First-principles data

According to MACE-MPA-0+D3(BJ) (machine-learned potential), 2H-tungsten diselenide in P63/mmc (+1% biaxial strain in the (0001) plane) has a volume of 20.9 A^3/atom. In the lab, unstrained WSe2 (P63/mmc) shows a volume of 20.26 Å³/atom (diffraction).
At the MACE-MPA-0 (machine-learned potential) level, CoPdNi2Ge4 in Pm shows a volume of 14.3 A^3/atom.